| Compound | Space group | System | Functional | Remark | Result | expt. |
|---|---|---|---|---|---|---|
| wurtzite ZnSe | P63mc | - | DFT-LDA | - | single-crystal elastic constant C33 135.8 GPa; single-crystal elastic constant C44 25.44 GPa | - |
| IrMnSr₃O₆ | No. 167 | - | r2SCAN meta-GGA | - | net magnetic moment μ 0.36 μB per atom | - |
| Li₃Na₂F₅ | No. 139 | - | LDA (VWN) | - | calculated band-gap energy 6.71 eV | - |
| TiSc₂CaO₆ | No. 44 | - | GGA-PBEsol | - | volumetric mass density 3.780 g/cm3; mean distance to the closest neighbouring atom 1.961 Å; a 5.689 Å; lattice parameter b 8.026 Å; length of lattice vector c 5.270 Å; ⟨d_NN⟩ (Ca site, 5-fold coordination) 2.343 Å | - |
| Ge7Sn | P3m1 | - | DFT-LDA | - | enthalpy of formation 0.04 eV/atom | - |
| InGaN2 | Cm | -1.5% biaxial strain in the (010) plane | MACE-MPA-0 (machine-learned potential) | - | E_strained − E_unstrained 4.993 meV/atom; mean biaxial stress (tension positive) -3.882 GPa | - |
| MnCo₆O₈ | No. 166 | - | GGA-PBEsol | - | density of states N(E) averaged over approximately E_F ± 0.4 eV 1.026 states/eV per atom; spin polarisation near the Fermi level 2.57 %; maximum spin magnetic moment on a single atom 2.770 μ_B | - |
| beta-Sn₃N₄ | - | under uniaxial strain of -1% in the [0001] direction | GGA-PBEsol | - | mean transverse normal strain 0.281 % | - |
| NbKO₃ | No. 221 | [001]–[110] shear strain: +2.25% | SCAN | - | calculated direct band gap 2.668 eV | - |
| MnAlPb | P4/nmm | - | SCAN | - | net magnetic moment μ 0.98 μB per atom | - |
| V₄CN₃ | No. 221 | - | RPBE | - | enthalpy of formation -0.74 eV/atom | - |
| HfZr | P-6m2 | +1% biaxial strain in the (0001) plane | SevenNet-l3i5 (machine-learned potential) | without LO-TO splitting | highest phonon wavenumber at q = 0 (without LO–TO splitting) 111 cm-1 | - |
| SnSiO4 | F-43m | - | GGA-PBE | doubtful | hole eff. mass (directional harmonic avg.) 2.137 mₑ | - |
| SnAlAu₂ | No. 187 | under uniaxial strain of -1.5% in the [0001] direction | PET-OMat-S (machine-learned potential) | without LO-TO splitting | highest phonon wavenumber at q = 0 (without LO–TO splitting) 181 cm-1 | - |
| antifluorite Na₂Se | - | ε_biax = -1% in the (110) plane | GGA-PBEsol | - | electron effective mass m* 0.23 mₑ | - |
| Sb₂O₅ | No. 14 | external pressure of 2.5 GPa | SevenNet-0 (machine-learned potential) | - | average volume per atom 11.6 Å³ per atom | Sb2O5 (C2/c) at ambient pressure: volume 11.37 Å³/atom (diffraction) |
| Bi2S3 | R-3m | +1.5% biaxial strain in the (0001) plane | PET-MAD-S 1.6+D3(BJ) (machine-learned potential) | - | lowest Γ-point phonon frequency excluding acoustic modes (imaginary reported as negative) 39.24 cm-1 | - |
| AlGaP₂ | No. 26 | +2.4% strain along the [001] axis, no transverse cell relaxation | PBE+D3(BJ) | - | hole eff. mass (directional harmonic avg.) 0.336 mₑ | - |
| Hg₂BaAs₂ | No. 139 | under uniaxial strain of -2.4% in the [110] direction | WC | - | density of states N(E) averaged over approximately E_F ± 0.2 eV 0.196 states/eV per atom; E_strained − E_unstrained 2.472 meV/atom; uniaxial stress σ (positive in tension) -1.347 GPa | - |
| Rb₅Cl₄I | No. 123 | external pressure of 0.5 GPa | SCAN | - | calculated band-gap energy 4.51 eV | - |
| HfSiC₂ | No. 160 | (0001) plane strained biaxially by +2%, remaining dimensions unchanged | HSE06@PBE | - | calculated band-gap energy 2.11 eV | - |
| NiKCsF₆ | No. 216 | - | GGA-PBEsol | - | calculated band-gap energy 1.70 eV | - |
| GeSi₄ | No. 160 | under uniaxial strain of -1% in the [0001] direction | Tersoff (force field) | - | average volume per atom 20.4 Å³ per atom | - |
| V₂ZnAg₂F₁₄ | No. 12 | - | PBE+U | - | net magnetic moment μ 0.00 μB per atom | - |